r2SCAN predicts that tetragonal Pt9Cr2Mg in P4/mmm has a highest magnetic moment on any atom of 3.08 μB, a saturation magnetisation μ_0M_s of 0.00 T, a Fermi-level spin polarization magnitude of 0.00 % and an E(lowest non-FM order) − E(FM) of -8 meV per magnetic atom.
r2SCAN+U+rVV10 predicts that Ni2SiO4 olivine has a highest magnetic moment on any atom of 1.72 μB, a saturation magnetisation μ_0M_s of 0.00 T and an E(lowest non-FM order) − E(FM) of -5 meV per magnetic atom. Experimentally, Ni2SiO4 (Pnma) has an ordered moment of 2.03 μB (for Ni, 2 K, neutron powder diffraction).
r2SCAN predicts that rhombohedral Rh3Gd in R-3m has a highest magnetic moment on any atom of 7.08 μB, a saturation magnetisation μ_0M_s of 1.16 T, a Fermi-level spin polarization magnitude of 8 % and an E(lowest non-FM order) − E(FM) of 7 meV per magnetic atom.
r2SCAN gives orthorhombic SnCa4O2 in Pnma (remark: the magnetic order is undecided) a highest magnetic moment on any atom of 0.04 μB, a saturation magnetisation μ_0M_s of 0.06 T and a Fermi-level spin polarization magnitude of 59 %.
r2SCAN predicts that orthorhombic CdHg5Nb3Ta18Ti3 in Cmm2 has a highest magnetic moment on any atom of 0.86 μB, a saturation magnetisation μ_0M_s of 0.00 T, a Fermi-level spin polarization magnitude of 0.00 % and an E(lowest non-FM order) − E(FM) of -7 meV per magnetic atom.
r2SCANh gives Zn15Sn8RuO32 in C2/m (remark: the magnetic order is undecided) a highest magnetic moment on any atom of 0.17 μB and a saturation magnetisation μ_0M_s of 0.00 T.
r2SCAN predicts that tetragonal MnYSi in P4/nmm has a highest magnetic moment on any atom of 3.60 μB, a saturation magnetisation μ_0M_s of 0.00 T, a Fermi-level spin polarization magnitude of 0.00 % and an E(lowest non-FM order) − E(FM) of -162 meV per magnetic atom.
r2SCAN+U gives triclinic RhNi18Mg17O36 in P-1 a highest magnetic moment on any atom of 1.65 μB and a saturation magnetisation μ_0M_s of 0.00 T.
r2SCAN gives tetragonal AlCoFe6 in P4/mmm a highest magnetic moment on any atom of 2.81 μB, a saturation magnetisation μ_0M_s of 2.15 T, a Fermi-level spin polarization magnitude of 22 % and an E(lowest non-FM order) − E(FM) of 202 meV per magnetic atom.
r2SCAN gives monoclinic ordered CoAs0.25P0.75 in P21/m a highest magnetic moment on any atom of 0.40 μB, a saturation magnetisation μ_0M_s of 0.15 T, a Fermi-level spin polarization magnitude of 48 % and an E(lowest non-FM order) − E(FM) of 6 meV per magnetic atom.
r2SCAN predicts that orthorhombic GdCsI4 in Pbcm (remark: the magnetic order is undecided) has a highest magnetic moment on any atom of 7.00 μB, a saturation magnetisation μ_0M_s of 0.00 T and an E(lowest non-FM order) − E(FM) of 0.0 meV per magnetic atom.
r2SCAN+U predicts that WSi2O6 in C2/c has a highest magnetic moment on any atom of 0.87 μB, a saturation magnetisation μ_0M_s of 0.00 T and an E(lowest non-FM order) − E(FM) of -37 meV per magnetic atom.
r2SCAN gives YWO4 in P2/c a highest magnetic moment on any atom of 0.33 μB, a saturation magnetisation μ_0M_s of 0.00 T and an E(lowest non-FM order) − E(FM) of -14 meV per magnetic atom.
r2SCAN gives tetragonal Be2Ni3 in P4/mmm (remark: the magnetic order is undecided) a highest magnetic moment on any atom of 0.62 μB, a saturation magnetisation μ_0M_s of 0.00 T, a Fermi-level spin polarization magnitude of 0.00 % and an E(lowest non-FM order) − E(FM) of -1 meV per magnetic atom.
r2SCAN gives tetragonal Al2Ir3Co3 in P4/mmm a highest magnetic moment on any atom of 2.17 μB, a saturation magnetisation μ_0M_s of 0.78 T, a Fermi-level spin polarization magnitude of 59 % and an E(lowest non-FM order) − E(FM) of 5 meV per magnetic atom.
r2SCAN predicts that trigonal Al2Fe3O2N in P-3m1 (remark: the magnetic order is undecided) has a highest magnetic moment on any atom of 2.93 μB, a saturation magnetisation μ_0M_s of 1.27 T, a Fermi-level spin polarization magnitude of 60 % and an E(lowest non-FM order) − E(FM) of 0.0 meV per magnetic atom.